With SCAN0, we obtain for Rb2AsAgCl6 in Fm-3m a volume of 27.1 Å^3/atom.
With PBEsol, we obtain for CN2Zr3 in Immm, no. 71 a volume of 12.1 Å^3/atom.
Calculations on NiAuBi2 in P-3m1 with r2SCAN+rVV10 yield a volume of 22.1 Å^3/atom.
Calculations on Y2ScN3 in Immm with r2SCAN yield a volume of 13.6 Å^3/atom.
With PET-OMat-S (machine-learned potential), we obtain for PdAuZn in Cm (-0.75% biaxial strain in the (001) plane) a volume of 15.7 Å^3/atom.
With HSE06, we obtain for LaPtIn3 in I4mm (+2% biaxial strain in the (001) plane) a volume of 25.3 Å^3/atom.
Calculations on WPtAu in P4/nmm with PBEsol yield a volume of 15.9 Å^3/atom.
With PBEsol, we obtain for rhombohedral LaGaO3 in R-3c (+2.4% biaxial strain in the (0001) plane) a volume of 12.1 Å^3/atom. Experimentally, unstrained LaGaO3 (R-3c) has a volume of 11.91 Å³/atom (diffraction).
With SevenNet-0 (machine-learned potential), we obtain for CuIn in P63/mmc, no. 194 a volume of 19.3 Å^3/atom.
Calculations on AlPt2 in I4/mmm, no. 139 with BLYP yield a volume of 15.8 Å^3/atom.
Calculations on Al3Ga3Ni4V2 in I4/mmm, no. 139 with r2SCAN+rVV10 yield a volume of 12.4 Å^3/atom.
Calculations on ordered Hf0.75Zr0.25C in Pm-3m, no. 221 with PBEsol yield a volume of 12.3 Å^3/atom.